monoclinic Zn2CdBeS2Te2 (Pm) was studied in r²SCAN, where its volume equals 23.9 Å³/atom.
Within SevenNet-l3i5 (machine-learned potential), orthorhombic HfZr2TiO8 (C222) is found to have a volume of 13.9 Å³/atom.
Within HSE, tetragonal Li2V2Os2SnPb (P-4m2) is found to have a volume of 14.9 Å³/atom.
Within PET-MAD-S 1.6 (machine-learned potential), monoclinic Ag8Al3Ga3 (Pm) is found to have a volume of 16.8 Å³/atom.
Within GGA-PBEsol, cubic V4Mn3Mo (Im-3m) is found to have a volume of 12.1 Å³/atom.
tetragonal Ag2AuVSe4 (P-42m) was studied in SCAN+rVV10, where its volume equals 26.9 Å³/atom.
Within LDA, monoclinic SnGe2ZnO4 (Pm) is found to have a volume of 15.0 Å³/atom.
cubic YB6 (Pm-3m) was studied in MACE-MPA-0 (machine-learned potential), where its volume equals 9.9 Å³/atom.
orthorhombic V5Mo (Cmmm) was studied in HISS (remark: doubtful: it relaxed to a cell whose proportions differ from the given one's by over 8%), where its volume equals 13.4 Å³/atom.
orthorhombic Zr3TiO8 (Cmmm) was studied in GGA-PBEsol, where its volume equals 12.1 Å³/atom.
Within MACE-MPA-0 (machine-learned potential), Pt2Co3NiCu6 (Cm) is found to have a volume of 12.4 Å³/atom.
monoclinic SrSbS2I (P21/m) was studied in GGA-PBEsol, where its volume equals 32.5 Å³/atom.
monoclinic PdCo2AuIn6 (Pm) was studied in r²SCAN, where its volume equals 19.2 Å³/atom.
tetragonal SrTaNO2 (I4cm) was studied in MS-B86bl, where its volume equals 13.6 Å³/atom.
Within vdW-DF3-opt1, orthorhombic Sc2Fe4SiGeC2 (Amm2) is found to have a volume of 12.2 Å³/atom.
Measurements on MgS (Fm-3m) find a volume of 17.61 Å³/atom (diffraction). Within r²SCAN, tetragonal MgS (P42/mnm) is found to have a volume of 23.5 Å³/atom.